We ran GFN1-xTB (tight binding) on hexagonal NbSe2 (P63/mmc) (under 2 GPa pressure) and found that its density of states within about 0.2 eV of the Fermi level is 1.387 states/eV per atom.
When rhombohedral Cu4PtNi2Al (R-3m) is calculated with PW91, the density of states within about 0.2 eV of the Fermi level is 0.502 states/eV per atom.
As measured, FeCl2 (R-3m) has an ordered moment of 4.5 μB (for Fe, neutron diffraction). We ran vdW-DF2 on rhombohedral FeCl2 (R-3m) and found that its density of states within about 0.2 eV of the Fermi level is 1.109 states/eV per atom, its mean Fermi velocity is 1.061 10⁵ m/s, its spin polarisation near the Fermi level is -100 % and its largest spin moment on one atom is 3.563 μB.
We ran DFT-LDA on trigonal InCuSnBi (P3m1) and found that its density of states within about 0.2 eV of the Fermi level is 0.509 states/eV per atom and its mean Fermi velocity is 8.260 10⁵ m/s.
When rhombohedral HfZr2Nb2N5 (R3m) ((0001) in-plane biaxial strain of -0.8%) is calculated with optB86b-vdW, the density of states within about 0.2 eV of the Fermi level is 0.348 states/eV per atom.
We ran GGA-PBE on orthorhombic V2F (Fmmm) (lattice parameters set to Ta2F values) and found that its density of states within about 0.2 eV of the Fermi level is 1.279 states/eV per atom and its mean Fermi velocity is 2.136 10⁵ m/s.
When PtCo5Pd2 (P3m1) is calculated with DFT-LDA, the density of states within about 0.2 eV of the Fermi level is 0.942 states/eV per atom, the spin polarisation near the Fermi level is -42.53 % and the largest spin moment on one atom is 1.763 μB.
When monoclinic Sr2HfRuO6 (C2/m) ((100) in-plane biaxial strain of -1%) is calculated with GGA-PBE, the density of states within about 0.2 eV of the Fermi level is 0.257 states/eV per atom, the spin polarisation near the Fermi level is -97.78 % and the largest spin moment on one atom is 1.447 μB.
We ran PBE+D3(BJ) on SiC (P63/mmc) and found that its density of states within about 0.2 eV of the Fermi level is 0.112 states/eV per atom and its energy relative to the P63mc structure is 713.9 meV/atom.
When orthorhombic BaGe (Cmcm) is calculated with GGA-PBE, the density of states within about 0.2 eV of the Fermi level is 0.324 states/eV per atom and the mean Fermi velocity is 3.344 10⁵ m/s.
We ran GGA-PBE on MnCoPd3Ni3 (P4mm) (-1% uniaxial strain along [001]) and found that its density of states within about 0.2 eV of the Fermi level is 1.107 states/eV per atom, its spin polarisation near the Fermi level is -65.04 %, its largest spin moment on one atom is 3.583 μB, its energy relative to the unstrained cell is 0.488 meV/atom and its uniaxial stress, positive in tension is -1.117 GPa.
Experiment gives Fe (Im-3m) a shear modulus of 81.2 GPa (polycrystal, 10 MHz pulse-echo), a Young's modulus of 207 GPa (ingot iron) and a C11 of 231.4 GPa (bcc, single crystal, 298 K). When bcc Fe (Im-3m) is calculated with r2SCAN meta-GGA, the density of states within about 0.2 eV of the Fermi level is 0.754 states/eV per atom, the mean Fermi velocity is 4.436 10⁵ m/s, the spin polarisation near the Fermi level is -67.43 %, the shear modulus (Hill average) is 64.84 GPa, the Young's modulus (Hill average) is 173.9 GPa and the elastic constant C11 is 229.1 GPa.